Ti4Al3 intermetallic (P6/mmm, hexagonal)
functional: PET-MAD-S 1.6 (machine-learned potential)
remark: without LO-TO splitting
highest-frequency Γ mode without LO–TO splitting: 488 cm⁻¹

MoP (P-6m2), +0.8% uniaxial strain along [1-100]
functional: HSE06
remark: without LO-TO splitting
highest-frequency Γ mode without LO–TO splitting: 422 cm⁻¹
expt.: unstrained MoP (P-6m2): highest zone-centre phonon = 409 cm⁻¹ (single crystal, Raman at room temperature)

Zr2TaNbO8F2 (P2), +2.25% biaxial strain in the (001) plane
functional: r²SCAN
remark: without LO-TO splitting
highest-frequency Γ mode without LO–TO splitting: 910 cm⁻¹

scandium aluminum nitride Sc6AlN7 (Immm, orthorhombic), ε_biax = +1.6% in the (001) plane, all other strains zero
functional: HSE06
remark: without LO-TO splitting
highest-frequency Γ mode without LO–TO splitting: 712 cm⁻¹

TaNbAsP (Imm2, orthorhombic)
functional: PET-OMat-S (machine-learned potential)
remark: without LO-TO splitting
highest-frequency Γ mode without LO–TO splitting: 367 cm⁻¹

Ga4BAs5 (R3m, rhombohedral), under uniaxial strain of -0.5% in the [11-20] direction
functional: GGA-PBEsol
remark: without LO-TO splitting
highest-frequency Γ mode without LO–TO splitting: 616 cm⁻¹

Sr4BaS5 (I4/mmm), on the lattice of Sr4PbS5
functional: r²SCAN
remark: without LO-TO splitting
highest-frequency Γ mode without LO–TO splitting: 278 cm⁻¹

indium gallium aluminum antimonide In3Ga3Al2Sb8 (R3m, rhombohedral)
functional: r²SCAN
remark: without LO-TO splitting
highest-frequency Γ mode without LO–TO splitting: 320 cm⁻¹

In3AlAs2Sb2 (Pmm2), +1% uniaxial strain along [010]
functional: GGA-PBEsol
remark: without LO-TO splitting
highest-frequency Γ mode without LO–TO splitting: 314 cm⁻¹

lanthanum niobium oxide LaNbO4 (I41/a, tetragonal)
functional: r²SCAN
remark: without LO-TO splitting
highest-frequency Γ mode without LO–TO splitting: 807 cm⁻¹
expt.: LaNbO4 (C2/c): highest zone-centre phonon = 803 cm⁻¹ (at room temperature, by Raman spectroscopy, on a polycrystal)

YTeBr (Pmmn, orthorhombic)
functional: LDA
remark: without LO-TO splitting
highest-frequency Γ mode without LO–TO splitting: 201 cm⁻¹

KTlH2F4 (I422, tetragonal)
functional: vdW-DF2
remark: without LO-TO splitting
highest-frequency Γ mode without LO–TO splitting: 1329 cm⁻¹

lead germanide PbGe5 (Imm2, orthorhombic)
functional: LDA
remark: without LO-TO splitting
highest-frequency Γ mode without LO–TO splitting: 280 cm⁻¹

InAl2AsSb2 (P3m1), on the lattice of InGa2AsSb2
functional: GGA-PBEsol
remark: without LO-TO splitting
highest-frequency Γ mode without LO–TO splitting: 325 cm⁻¹

CsAgC2 (P4/mmm)
functional: PET-OMat-S (machine-learned potential)
remark: without LO-TO splitting
highest-frequency Γ mode without LO–TO splitting: 1948 cm⁻¹
expt.: CsAgC2 (P42/mmc): highest zone-centre phonon = 1965 cm⁻¹ (powder, Raman)

cesium bismuth fluoride CsBi2F7 (Cmmm, orthorhombic), under uniaxial strain of +0.75% in the [001] direction
functional: HSE06
remark: without LO-TO splitting
highest-frequency Γ mode without LO–TO splitting: 448 cm⁻¹

zinc-blende MnTe
functional: LDA
remark: without LO-TO splitting
highest-frequency Γ mode without LO–TO splitting: 195 cm⁻¹
expt.: MnTe (F-43m): highest zone-centre phonon = 190 cm⁻¹ (film, 17 K, Raman scattering)

Mn3FeAl4 intermetallic (P4/mmm, tetragonal), ε_biax = +3% in the (110) plane, all other strains zero
functional: SevenNet-0 (machine-learned potential)
remark: without LO-TO splitting
highest-frequency Γ mode without LO–TO splitting: 255 cm⁻¹

BaZnGa2Al intermetallic (I-4m2, tetragonal), under uniaxial strain of -1% in the [001] direction
functional: GGA-PBEsol
remark: without LO-TO splitting
highest-frequency Γ mode without LO–TO splitting: 253 cm⁻¹

BaNi3Ag2 intermetallic (P6/mmm, hexagonal), using the BaPt3Ag2 cell parameters
functional: vdW-DF2
remark: doubtful; without LO-TO splitting
highest-frequency Γ mode without LO–TO splitting: 137 cm⁻¹

calcium copper phosphide CaCu4P2 (R-3m, rhombohedral), ε_biax = +1% in the (0001) plane, all other strains zero
functional: r²SCAN
remark: without LO-TO splitting
highest-frequency Γ mode without LO–TO splitting: 291 cm⁻¹

Sr2ZnCd3Al2Si2 (C2, monoclinic)
functional: GGA-PBEsol
remark: without LO-TO splitting
highest-frequency Γ mode without LO–TO splitting: 385 cm⁻¹

GaAlBP3 (P3m1, trigonal), pressurized to 16 GPa
functional: GGA-PBEsol
remark: without LO-TO splitting
highest-frequency Γ mode without LO–TO splitting: 773 cm⁻¹

Ba2N2F (C2/c, monoclinic), +1% (001) biaxial strain
functional: GGA-PBEsol
remark: without LO-TO splitting
highest-frequency Γ mode without LO–TO splitting: 1327 cm⁻¹

cerium copper germanide CeCuGe (P63/mmc, hexagonal), -0.8% (0001) biaxial strain
functional: PET-OMat-S (machine-learned potential)
remark: without LO-TO splitting
highest-frequency Γ mode without LO–TO splitting: 232 cm⁻¹

B4P2BiSb (P-4m2, tetragonal)
functional: r²SCAN
remark: without LO-TO splitting
highest-frequency Γ mode without LO–TO splitting: 706 cm⁻¹

Y2ZrScP2 (Immm)
functional: HSE06
remark: without LO-TO splitting
highest-frequency Γ mode without LO–TO splitting: 264 cm⁻¹

Ag2AuTlTiTe4 (P-42m)
functional: MACE-MPA-0 (machine-learned potential)
remark: without LO-TO splitting
highest-frequency Γ mode without LO–TO splitting: 230 cm⁻¹

AlSb (F-43m), -1% uniaxial strain along [111]
functional: r²SCAN
remark: without LO-TO splitting
highest-frequency Γ mode without LO–TO splitting: 320 cm⁻¹
expt.: unstrained AlSb (F-43m): highest zone-centre phonon = 319 cm⁻¹ (infrared reststrahlen reflectivity)

RbAsH2 (Cm), on the lattice of CsAsH2
functional: GGA-PBEsol
remark: without LO-TO splitting
highest-frequency Γ mode without LO–TO splitting: 2055 cm⁻¹

Na2Li2SnO4 (C2/m), +1.5% uniaxial strain along [100]
functional: r²SCAN
remark: without LO-TO splitting
highest-frequency Γ mode without LO–TO splitting: 605 cm⁻¹

Hf4PdAg (Cmmm)
functional: GGA-PBEsol
remark: without LO-TO splitting
highest-frequency Γ mode without LO–TO splitting: 168 cm⁻¹